r2SCAN meta-GGA predicts that Co(IO3)2 in P21 has a theoretical least direct gap of 1.61 eV and a theoretical band gap with spin-orbit coupling of 1.59 eV. Measurements on it find a band gap of 3.7 eV (powder, optical absorption edge).
r2SCAN+SOC predicts that Cs2Sb3O(PO4)3 in P-1 has a valence spin splitting of 0.00 meV, a valence spin splitting coefficient α of 0.00 eV Å, a conduction spin splitting of 0.00 meV and a conduction spin splitting coefficient α of 0.00 eV Å.
r2SCAN meta-GGA predicts that HfPt5Sb in P4/mmm has a permittivity at 633 nm (ε1) of 16 and a permittivity at 633 nm (ε2) of 28.
r2SCAN+U+rVV10 predicts that NaTl3V2Cl9 in C2/m has a states at Fermi level with spin-orbit coupling of 0.23 per eV per atom.